DFT-r2SCAN run on In2Ga3P3S3 (space group Pmm2) (remark: without LO-TO splitting) finished: highest optical phonon frequency at Γ = 387 cm^-1
DFT-r2SCAN run on KIrF6 (space group R-3) (remark: has imaginary modes; without LO-TO splitting) finished: highest optical phonon frequency at Γ = 664 cm^-1
DFT-r2SCAN run on zincblende MgS (remark: without LO-TO splitting) finished: highest optical phonon frequency at Γ = 336 cm^-1; vs measured: MgS (Fm-3m): highest zone-centre phonon = 240 cm⁻¹ (infrared spectroscopy)
DFT-r2SCAN run on Na₈P₄Sn (space group Fd-3m, No. 227) (remark: without LO-TO splitting) finished: highest optical phonon frequency at Γ = 299 cm^-1
DFT-r2SCAN run on gamma-Ba₄O₉Ta₂ (space group P6₃/m, No. 176) (remark: without LO-TO splitting) finished: highest optical phonon frequency at Γ = 803 cm^-1
r²SCAN+U run on In₃MoO₇ (space group P2₁, No. 4) (remark: without LO-TO splitting) finished: highest optical phonon frequency at Γ = 894 cm^-1
DFT-r2SCAN run on HfMgO₃ (space group R3c, No. 161) (remark: without LO-TO splitting) finished: highest optical phonon frequency at Γ = 762 cm^-1
DFT-r2SCAN run on GeP₄SiZn₂ (space group I-4, No. 82) (remark: without LO-TO splitting) finished: highest optical phonon frequency at Γ = 472 cm^-1
r²SCAN+rVV10 run on NdSe₂ (space group P2₁/c, No. 14) (remark: without LO-TO splitting) finished: highest optical phonon frequency at Γ = 208 cm^-1
DFT-r2SCAN run on Cu₃RbS₂ (space group C2/m, No. 12) (remark: without LO-TO splitting) finished: highest optical phonon frequency at Γ = 322 cm^-1
r²SCAN+U run on F₆NiSn₂ (space group C2/c, No. 15) (remark: without LO-TO splitting) finished: highest optical phonon frequency at Γ = 482 cm^-1
DFT-r2SCAN run on gupeiite (Fe₃Si) (remark: without LO-TO splitting) finished: highest optical phonon frequency at Γ = 347 cm^-1